Calculated properties

Task: estimate the r²SCAN result for Al4B6O15 (space group R3, no. 146).
Answer: formation energy -2.88 eV per atom

Q: What does r²SCAN give for quartz-type BAsO4 (space group P3121)?
A: The atomic volume is 10.3 Å^3/atom.
Experiment gives BAsO4 (P3121) a volume of 10.25 Å³/atom (diffraction).

Task: estimate the r²SCAN+rVV10 result for ordered W0.5Mo0.5Te (space group P-6, no. 174).
Answer: ρ_calc 8.17 g/cm3, energy relative to competing phases 94 meV per atom, energy of cohesion 4.99 eV per atom and density of states at the Fermi energy 0.54 per eV per atom

Task: estimate the HSE06+D3 result for C2KN3 (space group C2/m, no. 12).
Answer: atomic volume 13.1 Å^3/atom
Experimentally, C2KN3 (P21/c) has a volume of 15.18 Å³/atom (diffraction).

Q: What does r²SCAN give for ordered PdIn0.5Al0.5 (space group Fm-3m, no. 225)?
A: The minimum ħω_p over polarizations is 8.24 eV, the solar-weighted absorptance of a planar surface is 27 %, the plasmonic quality factor −ε1/ε2 at 633 nm is 2.93, the optical reflectance for 633 nm light is 79 % and the visible light transmission (VLT) at 10 nm film thickness is 65 %.

Q: What does r²SCAN give for B2ClK2NaO10Si3 (space group P1, no. 1)?
A: The ρ_calc is 2.60 g/cm3 and the energy of cohesion is 5.79 eV per atom.

Task: estimate the r²SCAN result for LuNi5 (space group P6/mmm, no. 191).
Answer: formation energy -0.30 eV per atom

Q: What does PBEsol give for KN3 (space group P4/mmm)?
A: The band gap temperature coefficient near 300 K at fixed lattice is -2.733 meV/K, the ε∞ (PBEsol) is 2.5, the ε0 (PBEsol) is 6.7 and the ⟨ħω⟩ of the polar modes (PBEsol) is 28 meV.
Experiment gives KN3 (I4/mcm) an electronic permittivity of 2.3 and a static permittivity of 6.9.

Task: estimate the r²SCAN result for LuZn4 (space group I4/mmm, no. 139).
Answer: net spin moment 0.00 Bohr magnetons per atom

Q: What does HSE06+D3 give for ordered In0.5Ga0.5Te (space group R3m, no. 160)?
A: The theoretical VBM–CBM gap is 0.58 eV.

Task: estimate the r²SCAN result for CaN2NaNi2 (space group P-4m2, no. 115).
Answer: atomic volume 14.4 Å^3/atom

Task: estimate the r²SCAN result for LiZnI5 (space group Cm).
Answer: net spin moment 0.00 Bohr magnetons per atom